Calculated properties

Crystal; Symmetry; System; Method; Remark; Result; measured
ZnCuCo4S8; F-43m, no. 216; -; GGA-PBE; doubtful; density of states N(E) averaged over approximately EF ± 0.4 eV 0.360 states/eV per atom; -
Ta3Co8Al; R3m, no. 160; pressurized to 5 GPa; PW91; -; density of states N(E) averaged over approximately EF ± 0.4 eV 1.325 states/eV per atom; -
LaYAl2O6; I-42m, no. 121; uniaxial [110] strain of +2.4%, laterally clamped; AM05; -; calculated Eg 3.63 eV; -
Hf3Nb2N5; R-3m, no. 166; pressurized to 6 GPa; GGA-PBEsol; -; volume per atom 10.8 Å^3/atom; -
SnSSe; R3m; on the lattice of MoSSe; PBE+D3(BJ); -; "mean distance to the closest neighbouring atom 2.649 angstrom; Sn-site bond length averaged over the 6 nearest neighbours 2.696 angstrom"; -
MgCu2VO4; P-6m2, no. 187; (0001) plane strained biaxially by -1.5%; GGA-PBE; doubtful; "density of states N(E) averaged over approximately EF ± 0.2 eV 0.191 states/eV per atom; mean in-plane stress (negative in compression) -4.031 GPa"; -
c-boron nitride; -; pressurized to 1.5 GPa; GGA-PBE; without LO-TO splitting; maximum zone-center phonon frequency (no LO-TO splitting) 1033 1/cm; BN (zinc blende (cubic), F-43m) at ambient pressure: highest zone-centre phonon = 1056 cm⁻¹ (Raman scattering)
Cu2InAlO4; P-3m1; -; GGA-PBEsol; -; volume per atom 11.7 Å^3/atom; -